Computed values

DFT (PBE) run on Ba2SrO3 (space group #164), pressurized to 4 GPa (remark: without LO-TO splitting) finished: ω_max(Γ) = 415 cm^-1
MACE-MPA-0 (machine-learned potential) run on Ni2MgGe (space group #225) (remark: without LO-TO splitting) finished: ω_max(Γ) = 299 cm^-1
DFT (PBE) run on ordered Al0.5Ga0.5F3 (space group #148), biaxial ε∥ = +0.75%, (0001) plane (remark: without LO-TO splitting) finished: ω_max(Γ) = 654 cm^-1
PET-OMat-S (machine-learned potential) run on PbCl2, two-dimensional structure, +3% equibiaxial in-plane strain (remark: without LO-TO splitting) finished: ω_max(Γ) = 159 cm^-1
PBE+D3(BJ) run on ordered Cd0.5Hg0.5Br2 (space group #115), biaxial ε∥ = +2%, (001) plane (remark: without LO-TO splitting) finished: ω_max(Γ) = 181 cm^-1
DFT (PBE) run on ScInGaN3 (space group #164) (remark: without LO-TO splitting) finished: ω_max(Γ) = 623 cm^-1
DFT (PBEsol) run on PtFe (space group #221), at the lattice parameters of CoFe (remark: doubtful; without LO-TO splitting) finished: ω_max(Γ) = 301 cm^-1
non-SCC DFTB (tight binding) run on beta-quartz SiO2, biaxial ε∥ = +1%, (0001) plane (remark: without LO-TO splitting) finished: ω_max(Γ) = 1202 cm^-1; vs expt.: unstrained SiO2 (rutile (stishovite), P42/mnm): highest zone-centre phonon = 967 cm⁻¹ (Raman scattering)
PBE+D3(BJ) run on ordered In0.25Ga0.75Se0.25S0.75 (space group #156), biaxial ε∥ = +0.8%, (0001) plane (remark: without LO-TO splitting) finished: ω_max(Γ) = 332 cm^-1
DFT (PBEsol) run on ScGaN2 (space group P-4m2) (remark: without LO-TO splitting) finished: ω_max(Γ) = 640 cm^-1
SevenNet-0 (machine-learned potential) run on NiZnInP (space group #156) (remark: without LO-TO splitting) finished: ω_max(Γ) = 356 cm^-1
PET-OMat-S (machine-learned potential) run on Ca2AuAgSb4 (space group P-4m2) (remark: without LO-TO splitting) finished: ω_max(Γ) = 171 cm^-1
SevenNet-0 (machine-learned potential) run on GeZn4O5 (space group R3m) (remark: without LO-TO splitting) finished: ω_max(Γ) = 520 cm^-1
DFT (PBEsol) run on TiPtSi (space group #216), at the lattice parameters of HfPtSi (remark: without LO-TO splitting) finished: ω_max(Γ) = 240 cm^-1
DFT (PBEsol) run on BaFCl (space group #129) (remark: without LO-TO splitting) finished: ω_max(Γ) = 283 cm^-1
PET-OMat-S (machine-learned potential) run on LaBi2FeO6 (space group #146) (remark: without LO-TO splitting) finished: ω_max(Γ) = 554 cm^-1
PET-OMAD-S (machine-learned potential) run on Cs2SnI6 (space group #225), uniaxially strained by +2% along [001] (remark: without LO-TO splitting) finished: ω_max(Γ) = 160 cm^-1
PET-MAD-S 1.6 (machine-learned potential) run on SrPbTi2O6 (space group #123), biaxial ε∥ = +2.25%, (001) plane (remark: without LO-TO splitting) finished: ω_max(Γ) = 743 cm^-1
MACE-MPA-0 (machine-learned potential) run on BaAuInAs2 (space group #156) (remark: without LO-TO splitting) finished: ω_max(Γ) = 159 cm^-1
DFT (PBE) run on InGa5P6 (space group #8), +3% biaxial strain in (001), no Poisson relaxation (remark: without LO-TO splitting) finished: ω_max(Γ) = 339 cm^-1
DFT (PBEsol) run on 4H-GeC (space group P63mc), -2% biaxial strain in the (0001) plane (remark: without LO-TO splitting) finished: ω_max(Γ) = 789 cm^-1
DFT (PBEsol) run on NbMo (space group #65), biaxial ε∥ = +3%, (100) plane (remark: without LO-TO splitting) finished: ω_max(Γ) = 226 cm^-1
RPBE+D3 run on Li2LaGa (space group Fm-3m) (remark: without LO-TO splitting) finished: ω_max(Γ) = 308 cm^-1
DFT (PBEsol) run on Al2O3 (space group R-3), +1% uniaxial strain along [0001] (remark: without LO-TO splitting) finished: ω_max(Γ) = 721 cm^-1; vs expt.: unstrained Al2O3 (corundum, R-3c): highest zone-centre phonon = 751 cm⁻¹ (ceramic, Raman backscattering)
GFN1-xTB (tight binding) run on Mo2SeS3, sheet (remark: without LO-TO splitting) finished: ω_max(Γ) = 395 cm^-1
DFT (PBE) run on GaAlSbBi (space group #156), biaxial ε∥ = -0.75%, (0001) plane (remark: without LO-TO splitting) finished: ω_max(Γ) = 301 cm^-1
PET-OMAD-S+D3(BJ) (machine-learned potential) run on beta-Si3N4, uniaxially strained by +2.25% along [0001] (remark: without LO-TO splitting) finished: ω_max(Γ) = 1019 cm^-1; vs expt.: unstrained Si3N4 (P63/m): highest zone-centre phonon = 1047 cm⁻¹ (Raman)
WC run on Hg2PbSe2Te (space group #71) (remark: without LO-TO splitting) finished: ω_max(Γ) = 148 cm^-1
DFT (PBE) run on InGaPAs (space group R3m), -1.5% biaxial strain in the (0001) plane (remark: without LO-TO splitting) finished: ω_max(Γ) = 330 cm^-1
PET-OMat-S (machine-learned potential) run on ScCuSTe (space group #25), uniaxially strained by -2% along [001] (remark: without LO-TO splitting) finished: ω_max(Γ) = 371 cm^-1
r²SCAN+SOC run on ZnSnSb2 (space group #115) (remark: without LO-TO splitting) finished: ω_max(Γ) = 198 cm^-1
DFT (r2SCAN) run on TiN (remark: without LO-TO splitting) finished: ω_max(Γ) = 522 cm^-1